Simulation summary

Formula & Space group & Case & Theory & Result & experiment \\
\hline
ferroelectric lithium niobate & R3c, rhombohedral & - & PW91 & average volume per atom 10.9 A^3/atom & volume = 10.62 Å³/atom (diffraction) \\
BePr3PSe4 & P-43m & at 3 GPa & DFT-PBEsol & electronic density of states at the Fermi level N(E$_{F}$) 2.897 states/eV per atom; degree of spin polarisation around E$_{F}$ 100 %; largest local magnetic moment (spin contribution) 1.928 Bohr magnetons & - \\
ordered In$_{0.25}$Sc$_{0.5}$Al$_{0.25}$N & P$\bar{4}$m2, tetragonal & -1.5% [100] uniaxial strain & DFT-PBE & c lattice constant 9.615 Å; D$_{calc}$ 4.315 g/cc; average nearest-neighbor distance 2.052 Å; shortest Al–X distance (X in the first shell) 1.957 Å; longest Al–neighbour distance in the first coordination sphere 1.971 Å; average lateral strain 0.525 % & - \\
Pb2SnTiO6 & Pmm2 & - & DFT-PBE & lowest zone-center optical phonon frequency (negative if imaginary) 46.63 cm-1; ⟨ε$_{∞}$⟩ 5.743; directionally averaged long-wavelength refractive index 2.397 & - \\
ordered Hf$_{0.75}$Zr$_{0.25}$O$_{2}$ & I$\bar{4}$2m, tetragonal & under biaxial strain of +1.5% in the (100) plane & DFT-PBEsol & E$_{strained}$ − E$_{unstrained}$ 6.326 meV per atom; mean biaxial stress (tension positive) 5.822 GPa & - \\
Zr$_{2}$Mo$_{5}$CrN$_{8}$ & P2/m, monoclinic & - & DFT-r2SCAN & a-axis length 4.987 Å; b 2.915 Å; c lattice constant 11.35 Å; D$_{calc}$ 8.315 g/cc; average nearest-neighbor distance 2.149 Å; conventional-cell β 90.19 ° & - \\
HfSSe & - & isolated sheet, in-plane strain: -1%, biaxial & HSE06@PBE & computed band gap 1.50 eV & - \\
HgCl (mercury(I) chloride) & I4/mmm, tetragonal & - & DFT (LDA) & average volume per atom 25.0 A^3/atom & volume = 27.35 Å³/atom (diffraction) \\